Computed values

Compound	Space group	Case	experiment	Method	Remark	Result
BaMgPH	P3m1	-	-	r2SCAN meta-GGA	-	formation energy -0.96 eV per atom
TiMnCo4Sn2	P4/mmm	1 + 1 superlattice	-	WC	doubtful: it includes the strain energy of another functional's geometry	formation energy -0.26 eV per atom
V5Ru	Cmmm	-	-	HISS	-	density of states within about 0.4 eV of the Fermi level 0.601 states/eV per atom
HfLi2AgAuHg	Pc, no. 7	periodic 2/2 multilayer	-	PET-MAD-S 1.6 (machine-learned potential)	-	bulk modulus 58 GPa
zircon-type gadolinium vanadate	-	-	-	r2SCAN meta-GGA	-	largest spin moment on one atom 6.751 μB
VCrN	P-31m, no. 162	periodic 2/2 multilayer	-	DFT-LDA	-	formation energy -0.98 eV per atom
CrFeCoRu	Pmm2, no. 25	periodic 4/4 multilayer	-	DFT (PBEsol)	doubtful	formation energy 0.07 eV per atom
Ba2MoWO8	P2/c, no. 13	periodic 2/2 multilayer	-	HSE06 hybrid DFT	-	mean distance from W to its 4 nearest neighbours 1.783 Å; mean distance from Mo to its 4 nearest neighbours 1.762 Å
TiCu2	P6/mmm, no. 191	-	-	DFT-LDA	-	density of states within about 0.4 eV of the Fermi level 0.734 states/eV per atom
orthorhombic TiPd martensite	-	-	-	MACE-MPA-0 (machine-learned potential)	-	formation energy -0.55 eV per atom
BaPdAgBiSb	P4/nmm, no. 129	periodic 1/1 multilayer	-	vdW-DF-cx	doubtful: it includes the strain energy of another functional's geometry	formation energy -0.64 eV per atom
ZnCdSb2P2	Pm, no. 6	periodic 1/1 multilayer	-	r2SCAN meta-GGA	-	volume 22.0 Å³ per atom
hcp silver	P63/mmc, no. 194	-	Ag (Fm-3m): band gap = 0 eV (a metal, no gap)	MVS	-	theoretical band gap 0.00 eV
Cs2PdBi2	Cmcm, no. 63	-	-	HSE06 hybrid DFT	-	formation energy -0.52 eV per atom
Co6Al5Ge	Cmmm, no. 65	-	-	AM05	-	theoretical band gap 0.00 eV
IrSnPb	P4/nmm, no. 129	periodic 1/1 multilayer	-	DFT (PBEsol)	-	formation energy -0.09 eV per atom
SrLu2H8	P4/mmm, no. 123	-	-	r2SCAN meta-GGA	-	formation energy -0.48 eV per atom
K2Ga2O2TeS	Pmm2, no. 25	periodic 2/2 multilayer	-	r2SCAN meta-GGA	doubtful: the k-mesh, or the interpolation on it, may be too coarse	density of states within about 0.4 eV of the Fermi level 0.148 states/eV per atom
Co2Cu	I4/mmm, no. 139	-	-	AM05	doubtful: it includes the strain energy of another functional's geometry	formation energy 0.12 eV per atom
B27-titanium monoboride	-	-	a = 6.14, c = 4.57 Å (polycrystal, Debye-Scherrer X-ray powder diffraction, on the paper's own axes), density = 4.565 g/cm³ (X-ray density)	r2SCAN meta-GGA	-	lattice constant a 6.111 Å; lattice constant b 3.049 Å; lattice constant c 4.562 Å; density 4.584 g/cm³; mean distance to the nearest neighbour 2.081 Å; mean distance from Ti to its 7 nearest neighbours 2.385 Å
Nb6InSn	Pm-3, no. 200	periodic 1/1 multilayer	-	r2SCAN meta-GGA	-	formation energy -0.13 eV per atom
Ti4NiPt	P4/mmm	1 + 1 superlattice	-	DFT (PBEsol)	-	elastic Debye temperature 390.4 K
CoCuF4	P-421m	2 + 2 superlattice	-	vdW-DF-cx	doubtful: it includes the strain energy of another functional's geometry	formation energy -1.67 eV per atom
PdPtZn2O4	R-3m, no. 166	periodic 1/1 multilayer	-	MACE-MPA-0 (machine-learned potential)	-	shear modulus (Hill average) 42.91 GPa; Young's modulus (Hill average) 115.2 GPa; elastic constant C11 148.1 GPa; elastic constant C12 81.34 GPa; elastic constant C13 81.39 GPa; elastic constant C33 408.9 GPa